In the lab, HfSe2 (P-3m1) shows a band gap of 1.24 eV (300 K, transmittance and thermoreflectance). When 1T-HfSe2 (P-3m1) is calculated with HSE06, the computed largest energy gap near the Fermi level is 1.167 eV and the computed HOMO-LUMO energy gap ΔEHL is 1.167 eV. When ZrSnS3Se (Imm2) is calculated with HSE06, the computed largest energy gap near the Fermi level is 0.717 eV and the computed HOMO-LUMO energy gap ΔEHL is 0.717 eV.